DFT results

Crystal; Space group; Case; Method; Remark; Result; lab value
Sr3In3Ge2NbO14; P321; -; HSE06; -; "ρ 5.183 g/cm³; mean nearest-neighbour distance 1.957 Å; a 8.601 Å; c lattice constant 5.349 Å; average distance from the In site to its 4 nearest neighbors 2.062 Å"; -
Ba2La2O5; P4/mmm; -; r²SCAN; -; volume per atom 20.4 A^3/atom; -
CaLiP; P63/mmc, no. 194; -; r²SCAN; -; E_form -1.18 eV/atom; -
4BS (Pb5SO8); -; -; PBEsol; -; "shortest S–neighbor distance in the first coordination shell 1.491 Å; distance from sulfur to the furthest atom in its first coordination sphere 1.499 Å"; -
POCl3; Pmn21, no. 31; pressurized to 1.5 GPa; evGW@r²SCAN; -; "calculated E_g (direct) 9.292 eV; median energy of optical excitations 15.10 eV"; -
RuAl3; P63/mmc, no. 194; +1% (11-20) biaxial strain; r²SCAN; -; "a 4.231 Å; c lattice constant 8.027 Å; ρ 4.898 g/cm³; mean nearest-neighbour distance 2.535 Å; shortest Ru–neighbor distance in the first coordination shell 2.429 Å; distance from ruthenium to the furthest atom in its first coordination sphere 2.821 Å"; -
LiLa2O3H; Immm, no. 71; +4.5% [100]/[010] shear strain; HSE06; -; "mean nearest-neighbour distance 2.112 Å; shortest H–neighbor distance in the first coordination shell 1.778 Å; distance from hydrogen to the furthest atom in its first coordination sphere 1.778 Å"; -
Ga7As6Sb; R3m, no. 160; +2% (0001) biaxial strain; r²SCAN; -; calculated energy gap 0.00 eV; -
trichloromethane; P63, no. 173; pressurized to 8 GPa; HSE06+D3; -; "a 5.474 Å; c lattice constant 5.807 Å; ρ 2.631 g/cm³; mean nearest-neighbour distance 1.471 Å; average distance from the Cl site to its first coordination shell 1.733 Å"; -
NiRuF6; P312; -2% uniaxial strain along [1-100]; PBEsol; -; "density of states N(E) averaged over approximately E_F ± 0.2 eV 0.603 states/eV per atom; spin polarization near the Fermi level -99.86 %; largest on-site spin moment 1.689 μB; strain energy 1.076 meV per atom; tension-positive uniaxial stress -1.642 GPa"; -
Rh7Sn3; C2/m; at 9 GPa; r²SCAN; -; calculated energy gap 0.00 eV; -
CaLaAgSe3; P21/m, no. 11; -; PBEsol; -; m_e* 0.46 m0; -
CsPtF6; R-3m; -1% uniaxial strain along [1-100]; r²SCAN; -; "density of states N(E) averaged over approximately E_F ± 0.2 eV 1.657 states/eV per atom; tension-positive uniaxial stress -0.300 GPa"; -
CoPt; Pnma; -; r²SCAN+rVV10; -; volume per atom 13.2 A^3/atom; CoPt (P4/mmm): volume = 13.34 Å³/atom (diffraction)
VNbO4; Cmmm, no. 65; -; PBEsol; -; net magnetization 0.30 μB per atom; -
Mg6S5Te; R3, no. 146; -; PBEsol; -; m_e* 0.24 m0; -
TaW3S5Te3; P3m1, no. 156; (0001) plane strained biaxially by -2.25%, remaining dimensions unchanged; rMS-RPBEl; -; density of states N(E) averaged over approximately E_F ± 0.4 eV 0.252 states/eV per atom; -
Ca2CoTeO6; P21/c; spins alternating (001) planes; r²SCAN; -; calculated energy gap 1.58 eV; -
InGa3N3Sb; P3m1; -; PBEsol; doubtful: the cell is unstable against strain in DFT; "elastic tensor component C11 176.0 GPa; elastic tensor component C12 68.75 GPa; elastic tensor component C13 24.42 GPa; elastic tensor component C33 72.23 GPa; elastic tensor component C44 -24.39 GPa"; -
GaPO4; P6222; -; PBEsol; doubtful; directional harmonic mean hole mass ⟨1/m_h*⟩⁻¹ 3.361 m0; -
V2MnIr9; P4/mmm, no. 123; -; PBEsol; not the ground state; volume per atom 13.6 A^3/atom; -
BaLaNaS3; Cmcm, no. 63; -; WC; -; volume per atom 26.5 A^3/atom; -
AgAlGeSe4; I-4; -; HSEsol; -; calculated E_g (direct) 2.490 eV; -
SrMnP2; I4/mmm, no. 139; pressurized to 1.5 GPa; r²SCAN; -; "density of states N(E) averaged over approximately E_F ± 0.2 eV 0.277 states/eV per atom; largest on-site spin moment 2.948 μB"; -
η-AuSn4; Ccce; +3% uniaxial strain along [010], other dimensions held; PBEsol; doubtful; strain energy 5.202 meV per atom; -
ZnPbHg6S8; Pm, no. 6; -; PBEsol; doubtful: the gap is so narrow that the bands may be inverted; m_e* 0.21 m0; -
Fe5Pt4Ni4; I4/m; -; EAM (force field); without LO-TO splitting; ω_max(Γ) 271 1/cm; -
AlGaTe3; Pmm2, no. 25; -; HSE06; -; calculated energy gap 1.03 eV; -
TiWCo6; Fm-3m, no. 225; -; r²SCAN; -; E_form -0.01 eV/atom; -
Mo3Se4Te2; P3m1, no. 156; pressurized to 3 GPa; optB86b-vdW; -; calculated energy gap 0.42 eV; -
Hg3WN4; I-42m, no. 121; -1% [001] uniaxial strain; r²SCAN; -; volume per atom 16.1 A^3/atom; -
Pt2NiAgCo8; P2/m, no. 10; -2% [010] uniaxial strain; PET-OMat-S (machine-learned potential); -; "strain energy 1.527 meV per atom; tension-positive uniaxial stress -1.955 GPa"; -